First-principles data

Sr2HgGe [Fm-3m]; PET-OMAD-S (machine-learned potential) (remark: without LO-TO splitting); top zone-centre optical mode 121 cm-1
rhombohedral GaN [No. 160], at 2.5 GPa; MACE-MPA-0 (machine-learned potential); atomic volume 11.5 Å3/atom; vs lab value: GaN (P63mc) at ambient pressure: volume = 11.52 Å³/atom (diffraction)
orthorhombic Ti3As4 [No. 62]; r²SCAN; formation energy per atom -0.77 eV per atom
Ga2AlNP2 [I-4m2], -2.4% biaxial strain in the (001) plane; GGA-PBEsol; atomic volume 16.5 Å3/atom
NbTaAl2 [Cmmm]; GGA-PBEsol; lowest Γ-point phonon frequency excluding acoustic modes (imaginary reported as negative) 93.66 cm-1
rhombohedral Al2In3P2Sb3 [No. 160], on the lattice of In3Al2As2Sb3; r²SCAN; mean nearest-neighbor separation 2.635 Å; average P-site bond length (4 nearest neighbors) 2.582 Å
monoclinic CuCrTe4 [No. 10]; r²SCAN; shortest Cu nearest-neighbour distance 2.565 Å; distance from Cu to its farthest first-shell neighbor 2.565 Å
tetragonal MoFr2OCl5 [No. 107]; TPSS; maximum atom-resolved spin moment 0.833 Bohr magnetons
monoclinic Nb2GaInMg4N8 [No. 6]; DD-RSH-CAM; calculated smallest direct gap 4.684 eV
hexagonal Ni5Fe [No. 187]; revTPSS; magnetization M 0.98 Bohr magnetons per atom
triclinic SnAlNaTeSe3 [No. 1]; r²SCAN; static dielectric constant κ 8.4
rhombohedral ordered Sn0.375Ge0.375Si0.25 [No. 160]; GGA-PBEsol; lowest Γ-point phonon frequency excluding acoustic modes (imaginary reported as negative) 31.79 cm-1